Compound & Space group & System & Theory & Volume [Å³ per atom] & experiment \\
\hline
Ti$_{2}$SnO$_{6}$ & C222 & - & MACE-MPA-0+D3(BJ) (machine-learned potential) & 21.1 & - \\
Ga$_{2}$AlPAs$_{2}$ & P3m1 & (0001)-plane biaxial strain: -0.5% & MACE-MPA-0 (machine-learned potential) & 22.4 & - \\
α-MgCl$_{2}$ & R$\bar{3}$m & - & PET-OMAD-S+D3(BJ) (machine-learned potential) & 21.0 & volume = 21.88 Å³/atom (diffraction) \\
In$_{2}$GeS & R3m & - & SevenNet-0 (machine-learned potential) & 29.1 & - \\
GeIn2S2Te2 & Imm2 & - & SevenNet-l3i5 (machine-learned potential) & 30.4 & - \\
Ru$_{2}$NiCu$_{3}$ & P$\bar{3}$m1 & - & PBE & 12.6 & - \\
ordered Sc$_{0.4}$In$_{0.4}$Ga$_{0.2}$N & Imm2 & - & LDA & 11.2 & - \\
MnFeNiO4 & Imma & +0.8% uniaxial strain along [100] & MACE-MPA-0 (machine-learned potential) & 11.1 & - \\